{"formula": "Ca3In", "sg": "Fm-3m", "case": "-1% biaxial strain in the (001) plane", "xc": "PBEsol", "density of states within about 0.2 eV of the Fermi level [states/eV per atom]": 0.704, "mean Fermi velocity [10⁵ m/s]": 3.953, "energy relative to the unstrained cell [meV/atom]": 0.625, "mean in-plane stress, positive in tension [GPa]": -0.285}
{"formula": "IrCo2", "sg": "C2/c", "case": "-2.25% biaxial strain in the (001) plane", "xc": "PBE", "remark": "doubtful", "density of states within about 0.2 eV of the Fermi level [states/eV per atom]": 1.452, "energy relative to the unstrained cell [meV/atom]": 19.74}
{"formula": "NaCl-type lutetium monosulfide", "xc": "PBE", "density of states within about 0.2 eV of the Fermi level [states/eV per atom]": 0.428, "mean Fermi velocity [10⁵ m/s]": 8.988, "shear modulus (Hill average) [GPa]": 44.06, "Young's modulus (Hill average) [GPa]": 116.2, "elastic constant C11 [GPa]": 263.1, "elastic constant C12 [GPa]": 28.64}
{"formula": "YHfRu2", "sg": "P4/mmm", "case": "on the lattice of ScHfRu2", "xc": "PBEsol", "density of states within about 0.2 eV of the Fermi level [states/eV per atom]": 0.360, "mean Fermi velocity [10⁵ m/s]": 7.476}
{"formula": "NbWS4", "sg": "P-6m2", "case": "+0.5% biaxial strain in the (0001) plane", "xc": "PBE", "density of states within about 0.2 eV of the Fermi level [states/eV per atom]": 0.427}
{"formula": "Si5C3Ge2", "sg": "I-4m2", "case": "+1.6% biaxial strain in the (001) plane", "xc": "SCAN", "density of states within about 0.2 eV of the Fermi level [states/eV per atom]": 0.182}
{"formula": "ordered Nb0.5Ta0.5Si", "sg": "Amm2", "xc": "PBE", "density of states within about 0.2 eV of the Fermi level [states/eV per atom]": 0.387, "mean Fermi velocity [10⁵ m/s]": 6.794}
{"formula": "V3Ir", "sg": "Pm-3n", "case": "on the lattice of Ti3Ir", "xc": "PBEsol", "remark": "doubtful", "density of states within about 0.2 eV of the Fermi level [states/eV per atom]": 0.755}
{"formula": "TaMoS4", "sg": "Cm", "case": "+1.5% biaxial strain in the (100) plane, other dimensions held", "xc": "PBE+D3(BJ)", "density of states within about 0.2 eV of the Fermi level [states/eV per atom]": 0.433, "energy relative to the unstrained cell [meV/atom]": 6.258, "mean in-plane stress, positive in tension [GPa]": 3.808}
{"formula": "MnNi2In", "sg": "Fm-3m", "case": "on the lattice of MnCu2In", "xc": "LDA", "density of states within about 0.2 eV of the Fermi level [states/eV per atom]": 0.678, "mean Fermi velocity [10⁵ m/s]": 4.789, "spin polarisation near the Fermi level [%]": -34.03, "largest spin moment on one atom [μB]": 3.805, "experiment": "unstrained MnNi2In (Fm-3m): ordered moment = 3.7 μB (for Mn, 15 K, XMCD)"}
{"formula": "Ti2Au3In3", "sg": "Amm2", "xc": "PBE", "density of states within about 0.2 eV of the Fermi level [states/eV per atom]": 0.643}
{"formula": "TiWO5", "sg": "Amm2", "case": "+1.6% uniaxial strain along [010], other dimensions held", "xc": "BLYP", "density of states within about 0.2 eV of the Fermi level [states/eV per atom]": 0.084, "energy relative to the unstrained cell [meV/atom]": 3.764, "uniaxial stress, positive in tension [GPa]": 5.490}
{"formula": "Ge2BiGaTe5", "sg": "R3m", "case": "on the lattice of Ge2BiSbTe5", "xc": "r²SCAN+rVV10", "density of states within about 0.2 eV of the Fermi level [states/eV per atom]": 0.287}
{"formula": "Sn2S2SeTe", "sg": "P3m1", "case": "+0.75% biaxial strain in the (0001) plane", "xc": "LDA", "density of states within about 0.2 eV of the Fermi level [states/eV per atom]": 0.230, "energy relative to the unstrained cell [meV/atom]": 0.901, "mean in-plane stress, positive in tension [GPa]": 0.856}
{"formula": "Ti2NbTa2C5", "sg": "R3m", "case": "at 1.5 GPa", "xc": "PBEsol", "density of states within about 0.2 eV of the Fermi level [states/eV per atom]": 0.302}
{"formula": "KBiNb2O6", "sg": "Amm2", "xc": "PBEsol", "density of states within about 0.2 eV of the Fermi level [states/eV per atom]": 0.390}
{"formula": "FeCoPtNi", "sg": "Pmmm", "xc": "optB88-vdW", "density of states within about 0.2 eV of the Fermi level [states/eV per atom]": 0.740, "mean Fermi velocity [10⁵ m/s]": 3.608, "spin polarisation near the Fermi level [%]": -49.79, "shear modulus (Hill average) [GPa]": 101.3, "Young's modulus (Hill average) [GPa]": 262.2, "largest spin moment on one atom [μB]": 2.932}
{"formula": "LiPtGa2", "sg": "Fm-3m", "xc": "r2SCAN", "density of states within about 0.2 eV of the Fermi level [states/eV per atom]": 0.224, "mean Fermi velocity [10⁵ m/s]": 10.93}
{"formula": "LuNi4Sn", "sg": "F-43m", "case": "+1% biaxial strain in the (001) plane, other dimensions held", "xc": "PBEsol", "density of states within about 0.2 eV of the Fermi level [states/eV per atom]": 0.864, "energy relative to the unstrained cell [meV/atom]": 2.760, "mean in-plane stress, positive in tension [GPa]": 3.313}
{"formula": "Ni3Ag2CuSn2", "sg": "Pmm2", "case": "+3% biaxial strain in the (001) plane, other dimensions held", "xc": "r2SCAN", "density of states within about 0.2 eV of the Fermi level [states/eV per atom]": 0.521, "energy relative to the unstrained cell [meV/atom]": 20.68, "mean in-plane stress, positive in tension [GPa]": 6.938}
{"formula": "TiNbCN", "sg": "R3m", "xc": "PBE", "density of states within about 0.2 eV of the Fermi level [states/eV per atom]": 0.353, "mean Fermi velocity [10⁵ m/s]": 6.135, "Drude plasma energy (mean over directions) [eV]": 6.354, "Drude plasma energy (in the basal plane) [eV]": 6.955, "Drude plasma energy (along c) [eV]": 4.936, "resistivity times mean free path, ρλ (mean over directions) [10⁻¹⁶ Ω m²]": 8.548}
{"formula": "LiCuH2", "sg": "P4/mmm", "xc": "PBEsol+D3(BJ)", "density of states within about 0.2 eV of the Fermi level [states/eV per atom]": 0.066}
{"formula": "HfZrSi2", "sg": "Pmc21", "case": "+2.4% shear strain between [001] and [010]", "xc": "PBEsol", "density of states within about 0.2 eV of the Fermi level [states/eV per atom]": 0.256}
{"formula": "AgCuAl", "sg": "P3m1", "case": "+1.2% uniaxial strain along [0001]", "xc": "PBE", "density of states within about 0.2 eV of the Fermi level [states/eV per atom]": 0.305, "mean Fermi velocity [10⁵ m/s]": 9.289}
{"formula": "SrMnO3", "sg": "Pm-3m", "xc": "r2SCAN", "remark": "not the ground state; doubtful", "density of states within about 0.2 eV of the Fermi level [states/eV per atom]": 0.093, "spin polarisation near the Fermi level [%]": -29.80}
{"formula": "TaMoN2", "sg": "P-6m2", "xc": "revTPSS", "density of states within about 0.2 eV of the Fermi level [states/eV per atom]": 0.456, "mean Fermi velocity [10⁵ m/s]": 4.757}
{"formula": "TiGe2 (titanium digermanide)", "sg": "Immm", "xc": "PW91", "density of states within about 0.2 eV of the Fermi level [states/eV per atom]": 0.577, "mean Fermi velocity [10⁵ m/s]": 5.416}
{"formula": "TaWC", "sg": "P3m1", "xc": "PBEsol", "density of states within about 0.2 eV of the Fermi level [states/eV per atom]": 0.325, "mean Fermi velocity [10⁵ m/s]": 6.763, "shear modulus (Hill average) [GPa]": 174.7, "Young's modulus (Hill average) [GPa]": 439.3, "elastic constant C11 [GPa]": 544.9, "elastic constant C12 [GPa]": 147.7}
{"formula": "MgPbBi2", "sg": "P4/mmm", "case": "+2.4% biaxial strain in the (001) plane", "xc": "PBEsol", "density of states within about 0.2 eV of the Fermi level [states/eV per atom]": 0.488, "mean in-plane stress, positive in tension [GPa]": 0.947}
{"formula": "Na4PNF2", "sg": "P3m1", "xc": "PBE+D3(BJ)", "density of states within about 0.2 eV of the Fermi level [states/eV per atom]": 0.192}
{"formula": "Heusler NbRu2Al", "xc": "PBEsol", "density of states within about 0.2 eV of the Fermi level [states/eV per atom]": 0.075}
{"formula": "Fe2PBr", "sg": "R3m", "xc": "PBE", "density of states within about 0.2 eV of the Fermi level [states/eV per atom]": 1.083, "mean Fermi velocity [10⁵ m/s]": 1.271, "spin polarisation near the Fermi level [%]": -69.06, "largest spin moment on one atom [μB]": 2.930}